formula	symmetry	system	method	result	observed
SnSi7C8	R3m	-	r2SCAN	lowest optical phonon at the zone centre (negative if imaginary) 80.72 cm⁻¹; mean lattice thermal conductivity at 300 K 155.3 W/(m K); lattice thermal conductivity across the c axis at 300 K 203.5 W/(m K); lattice thermal conductivity along the c axis at 300 K 58.86 W/(m K); mean lattice thermal conductivity at 300 K with a single isotope of each element 190.2 W/(m K)	-
InGaAl2P4	P-42m	+1.6% uniaxial strain along [001]	HSE06	computed band gap 2.25 eV	-
Ga2Al4P3Bi3	P-4m2	on the lattice of Ga2Al4P3Sb3	HSE06	computed band gap 0.56 eV	-
SrAl2Te4	P4/nbm	-3% biaxial strain in the (110) plane, other dimensions held	PET-OMAD-S (machine-learned potential)	energy relative to the unstrained cell 13.74 meV/atom; mean in-plane stress, positive in tension -2.484 GPa	-
Ba2GdSbO6	Fm-3m	-	HSE06	computed band gap 5.72 eV	band gap = 4.46 eV (UV-Vis reflectance)
BaMnWO6	P312	-	HSE06	lowest optical phonon at the zone centre (negative if imaginary) 73.51 cm⁻¹	-
HfSi2GeO8	Immm	-	PET-MAD-S 1.6+D3(BJ) (machine-learned potential)	volume 9.3 Å³ per atom	-
W2O2Cl5F	C2/m	-	r2SCAN+rVV10	density 4.383 g/cm³; mean distance to the nearest neighbour 2.104 Å; lattice constant a 5.831 Å; lattice constant c 5.719 Å; β of the conventional cell 96.33 °; mean distance from F to its nearest neighbour 2.060 Å	-
PtPb2	Fm-3m	-	HSE06	formation energy -0.27 eV per atom	-
Cu2O	Pn-3m	-	vdW-DF3-opt2	computed smallest direct gap 0.604 eV	band gap = 2.17 eV (0 K)
delafossite AgAlO2	R-3m	+0.75% biaxial strain in the (10-10) plane	evGW0@PBEsol	computed band gap 2.59 eV	unstrained AgAlO2 (3-layer polytype, R-3m): band gap = 3.2 eV (powder, diffuse reflectance)
MgHg4S5	R3m	-	PET-OMAD-S (machine-learned potential)	bulk modulus 58 GPa	-
CaAuCuGe2	I-4m2	-	HISS+SOC	volume 18.8 Å³ per atom	-
VZrTaO6	P42nm	-	PET-OMat-S (machine-learned potential)	shear modulus (Hill average) 79.57 GPa; Young's modulus (Hill average) 210.9 GPa; elastic constant C11 254.3 GPa; elastic constant C12 174.2 GPa; elastic constant C13 142.2 GPa; elastic constant C33 402.8 GPa	-
Ni2AgGa2	P-3m1	-	PBEsol	elastic constant C33 267.5 GPa; elastic constant C44 21.36 GPa; Poisson's ratio (Hill average) 0.395; longitudinal speed of sound in a polycrystal 4.574 km/s; transverse speed of sound in a polycrystal 1.909 km/s; elastic Debye temperature 264.6 K	-
Cu2MnI4	I-42m	-	r2SCAN	net magnetic moment 0.00 μB per atom	-